Calculated properties

1. BeO (P42/mnm), -1% biaxial strain in the (001) plane: Tersoff (force field) volume 7.8 Å3/atom [lab value: unstrained BeO (P42/mnm): volume 6.97 Å³/atom (diffraction)]